Calculations on In1 O4 V1 (space group I4_1/a, tetragonal) with MS0 (remark: doubtful: it includes the strain energy of another functional's geometry) yield an enthalpy of formation of -2.1 eV atom⁻¹.

Calculations on Co2 Fe1 Mn4 Pd4 Pt1 (space group P1, triclinic) (2 + 2 superlattice) with HSE06 (remark: not the ground state) yield a theoretical E_gap of 0.0 eV.

With r2SCAN, we obtain for Br2 Cl2 Li2 Mn1 (space group Pmm2, orthorhombic) (2 + 2 superlattice) (remark: doubtful) a reciprocal of the direction-averaged inverse hole effective mass of 2.118 m0.

Calculations on Ir1 Pb1 Sn1 (space group P4/nmm, tetragonal) (1 + 1 superlattice) with LDA yield a theoretical E_gap of 0.0 eV.

With r2SCAN, we obtain for Hf4 Rh2 Ti3 Zr3 (space group R-3m, rhombohedral) (1 + 1 superlattice) a density of states within about 0.4 eV of the Fermi energy of 1.107 states/eV per atom.

Calculations on Cr1 Fe1 Ir2 (space group Pmm2, orthorhombic) with PBEsol+DMFT yield a theoretical E_gap of 0.0 eV.

Calculations on Hf2 S2 Se5 Sn2 Te1 (space group P3m1, trigonal) (2 + 2 superlattice) with rev-vdW-DF2 yield an enthalpy of formation of -0.8 eV atom⁻¹.

Calculations on ZnCdTi2O6 (space group R3) (1 + 1 superlattice) with AM05 yield a theoretical E_gap of 2.8 eV.

With TASK, we obtain for S1 Se1 Sn1 (space group Pc, monoclinic) (2 + 2 superlattice) (remark: doubtful) a reciprocal of the direction-averaged inverse hole effective mass of 0.993 m0.

With r2SCAN, we obtain for RuN2 (space group Pnnm) a ΘD (elastic) of 755.9 K.

With PBEsol, we obtain for C1 Zr2 (space group P-3m1, trigonal) an enthalpy of formation of -0.7 eV atom⁻¹.

Calculations on Na1 S2 Tm1 (space group R-3m, rhombohedral) with r2SCAN yield a net spin moment of 0.5 μB per atom.

With TPSS, we obtain for Ga2 Ir1 Ru1 (space group Fm-3m, cubic) (remark: doubtful: it includes the strain energy of another functional's geometry) an enthalpy of formation of -0.5 eV atom⁻¹.

Calculations on N2 Ti1 V1 (space group P-3m1, trigonal) (3 + 3 superlattice) with PBEsol yield a volume per atom of 9 Å³/atom.

With PBEsol, we obtain for Hf2 Rh3 Ru1 Zr2 (space group Cm, monoclinic) (2 + 2 superlattice) a volume per atom of 17 Å³/atom.

With HSE06, we obtain for As1 Mg2 P1 Sr1 (space group Cmme, orthorhombic) (2 + 2 superlattice) an effective mass of electrons of 0.27 m0.

Calculations on Au1 Ce1 Ge1 (space group P6_3mc, hexagonal) with PBEsol yield an a-axis length of 4.401 Å, a lattice constant c of 7.780 Å, a density ρ of 10.43 g/cm^3, an average nearest-neighbor distance ⟨dNN⟩ of 2.739 Å and a mean interatomic distance between germanium and its 3 nearest neighbouring atoms of 2.565 Å. As measured, it has a = 4.457, c = 7.91 Å (NdPdSb type).

Calculations on MoAl5 (space group P6322) with AM05 (remark: doubtful: it includes the strain energy of another functional's geometry) yield an enthalpy of formation of -0.2 eV atom⁻¹.

Calculations on Ge4 S1 Se1 Te2 (space group Pm, monoclinic) (1 + 1 superlattice) with B3LYP (remark: doubtful: the cells may differ in a second way, such as a distortion that only some of them made, so their differences needn't come from the stated change) yield a theoretical E_gap of 0.9 eV.

Calculations on Nb2 Ni1 Pt1 (space group P2/m, monoclinic) (2 + 2 superlattice) with PBEsol yield a density of states within about 0.4 eV of the Fermi energy of 0.910 states/eV per atom.

Calculations on C3 Mg1 Zn1 (space group P2/m, monoclinic) (1 + 1 superlattice) with HSE06 yield a theoretical E_gap of 1.5 eV.

Calculations on Y2SnGe (space group C2/m) (2 + 2 superlattice) with PET-MAD-S 1.6 (machine-learned potential) yield a compression modulus of 66 GPa.

With PBEsol, we obtain for ZrRu2Ge2 (space group I4/mmm) an enthalpy of formation of -0.5 eV atom⁻¹.

With PBEsol, we obtain for 2H-CuGaO2 a volume per atom of 11 Å³/atom. In the lab, CuGaO2 (R-3m) shows a volume of 11.32 Å³/atom (diffraction).

With PBEsol, we obtain for Cd1 Co1 Rh1 Ta1 (space group I-4m2, tetragonal) a density of states within about 0.4 eV of the Fermi energy of 0.495 states/eV per atom.

With HSE06, we obtain for Na1 Sm1 Te2 (space group R-3m, rhombohedral) (remark: doubtful) a theoretical E_gap of 0.3 eV.

With mTASK, we obtain for BiNbO4 (space group P2/c) an effective mass of electrons of 1.36 m0.

Calculations on TaCoMo (space group P-4m2) (2 + 2 superlattice) with HSE06 (remark: doubtful: it includes the strain energy of another functional's geometry) yield an enthalpy of formation of 0.3 eV atom⁻¹.

With HSE03, we obtain for C1 Zr4 (space group Pm-3m, cubic) a theoretical E_gap of 0.0 eV.

Calculations on Au1 F2 (space group Immm, orthorhombic) with r²SCAN+D3(BJ) (remark: doubtful) yield a b of 4.810 Å and a lattice constant c of 5.671 Å.

With r2SCAN, we obtain for MoWCr10 (space group Pmma) (2 + 2 superlattice) a density ρ of 9.163 g/cm^3, an average nearest-neighbor distance ⟨dNN⟩ of 2.442 Å, an a-axis length of 12.22 Å, a b of 2.894 Å, a lattice constant c of 8.193 Å and a mean interatomic distance between molybdenum and its 8 nearest neighbouring atoms of 2.528 Å.

With HSE06, we obtain for SrMgO4 (space group C2) an enthalpy of formation of -1.7 eV atom⁻¹.